DFT results

Task: estimate the r²SCAN+rVV10 result for Pt2SiS6 (R-3).
Answer: magnetic moment 0.00 μB per atom

Q: What does r²SCAN+rVV10 give for cubic BAs (F-43m) (temperature: 300)?
A: The lattice thermal conductivity along c at 300 K by the Boltzmann equation in r2SCAN is 1427.65 W/(m K).
As measured, it has a thermal conductivity of 1000 W/(m K) (zincblende, single crystal, grown by CVT with NH4I).

Q: What does r²SCAN+rVV10 give for Li2GeAs2(110) surface (Fdd2) (remark: perhaps lowered by a distortion)?
A: The surface energy is 0.78 J/m².

Task: estimate the r2SCAN result for AlSiCN(11-20) surface (P3m1).
Answer: surface energy 2.65 J/m²

Task: estimate the r2SCAN result for ZnTe2 (Pa-3).
Answer: formation energy -0.22 eV per atom

Q: What does r2SCAN give for TlPb6BiNiSi6O21 (R32) (remark: without scattering by spins)?
A: The lattice thermal conductivity along a at 300 K by the Boltzmann equation in r2SCAN is 0.61 W/(m K), the lattice thermal conductivity along b at 300 K by the Boltzmann equation in r2SCAN is 0.61 W/(m K), the lattice thermal conductivity along c at 300 K by the Boltzmann equation in r2SCAN is 0.86 W/(m K), the mean lattice thermal conductivity with one isotope of each element at 300 K by the Boltzmann equation in r2SCAN is 0.69 W/(m K) and the lattice thermal conductivity in its best direction at 300 K by the Boltzmann equation in r2SCAN is 0.86 W/(m K).

Q: What does r²SCAN+U give for LiYVWO6 (P2_1)?
A: The bulk modulus is 142 GPa.

Q: What does r²SCAN+U give for 3R-CuRhO2?
A: The shear modulus is 46 GPa and the Young's modulus is 127 GPa.

Q: What does r2SCAN give for Na2Li2NbO4 (P2/c)?
A: The least plasma energy over polarisations is 0.05 eV, the ratio of the second-greatest to the greatest of the three principal plasma energies is 0.98, the share of sunlight that a flat surface absorbs is 66 %, the transmittance of daylight through a film 10 nm thick is 94 %, the plasmonic quality −ε1/ε2 at 633 nm is 0.00 and the reflectance at 633 nm is 9 %.

Q: What does r2SCAN give for Hf2Ni2AlAs (I-42d)?
A: The shear modulus is 85 GPa and the Young's modulus is 214 GPa.

Q: What does r2SCAN give for CuS (P4/nmm)?
A: The magnetic moment is 0.00 μB per atom.

Q: What does HSE06 with spin-orbit coupling give for CsSnBi (P3m1)?
A: The share of the conduction edge's spins on one axis in HSE06 is 50 %, the spin splitting at the conduction edge in HSE06 is 70 meV, the band gap with spin-orbit coupling in HSE06 is 0.15 eV, the spin splitting at the valence edge in HSE06 is 273 meV, the linear coefficient of the conduction edge's spin splitting in HSE06 is 1.78 eV Å and the overall share of the conduction edge's spins on one axis in HSE06 is 50 %.

Q: What does r²SCAN+rVV10 give for Cu3Sn (P63/mmc)?
A: The calculated band gap is 0.00 eV.
In experiments on Cu3Sn (Cmcm), the band gap is 0 eV (metallic, no gap).

Task: estimate the HSE06 result for KHgI3 (Pna2_1).
Answer: calculated band gap 2.88 eV

Q: What does r2SCAN give for Sc3IrC4 (Immm)?
A: The volume is 11.6 Å³ per atom.
Experimentally, Sc3IrC4 (C2/m) has a volume of 11.57 Å³/atom (diffraction).

Task: estimate the r2SCAN result for the (021) surface of Y2InN (Cmcm).
Answer: work function 3.41 eV

Q: What does r2SCAN give for Li5Ni4AlTi2O12 (C2)?
A: The magnetic moment is 0.17 μB per atom.

Task: estimate the AMSET without the carriers' screening of phonons (r²SCAN's bands fitted to HSE06's, with spin-orbit coupling) result for GaSbTe (Pnma) (temperature: 600, bands: hse06, carriers: electrons, doping: 19).
Answer: Seebeck coefficient with 10¹⁹ electrons per cm³ at 600 K by AMSET -331 μV/K, peak power factor with electrons at 600 K by AMSET 30.0 μW/(cm K²), peak power factor with electrons at 600 K by AMSET along the best axis 67.6 μW/(cm K²), ratio of the best axis's peak power factor with electrons at 600 K by AMSET to the worst axis's at that doping 8.8 and peak figure of merit with electrons at 600 K for an assumed lattice 1.02

Q: What does r²SCAN+rVV10 give for Li5Ir4F (P2/m)?
A: The density is 10.98 g/cm³, the energy above competing phases is 180 meV/atom, the cohesive energy is 4.58 eV/atom and the states at Fermi level is 0.37 per eV per atom.

Task: estimate the r2SCAN result for PtAu3 (P6_3/mmc).
Answer: magnetic moment 0.00 μB per atom

Q: What does Boltzmann equation in r²SCAN give for ZnBe2Se2S (Imm2) (temperature: 300)?
A: The mean lattice thermal conductivity at 300 K by the Boltzmann equation in r2SCAN is 25.76 W/(m K), the lattice thermal conductivity in r2SCAN at 300 K in the worst direction is 22.9 W/(m K), the ratio of the best direction's lattice thermal conductivity to the worst's at 300 K by the Boltzmann equation in r2SCAN is 1.35, the mean width of the phonons, as a share of their frequency, at 300 K by the Boltzmann equation in r2SCAN is 0.55 % and the share of the lattice thermal conductivity that is tunnelling between modes at 300 K by the Boltzmann equation in r2SCAN is 0.36 %.

Q: What does r²SCAN+rVV10 give for PbSn2GeTe4 (Cm) (temperature: 300)?
A: The lattice thermal conductivity in its best direction at 300 K by the Boltzmann equation in r2SCAN is 1.19 W/(m K), the mean lattice thermal conductivity with one isotope of each element at 300 K by the Boltzmann equation in r2SCAN is 1.00 W/(m K), the share of the heat-carrying phonons' scattering that is by four-phonon collisions at 300 K by the Boltzmann equation in r2SCAN is 13.4 %, the free path beyond which half of the heat is carried at 300 K by the Boltzmann equation in r2SCAN is 8.2 nm, the lattice thermal conductivity along a at 300 K by the Boltzmann equation in r2SCAN is 0.79 W/(m K) and the lattice thermal conductivity along b at 300 K by the Boltzmann equation in r2SCAN is 1.19 W/(m K).

Task: estimate the r2SCAN result for the (103) surface of CrAlSi (I4mm).
Answer: surface energy 1.79 J/m²

Task: estimate the r²SCAN+rVV10 result for PbIn2S4 (Pnma).
Answer: density 6.04 g/cm³, energy above competing phases -7 meV/atom and cohesive energy 3.73 eV/atom
Experiment gives PbIn2S4 (monoclinic) a density of 5.23 g/cm³ (calculated from X-ray cell).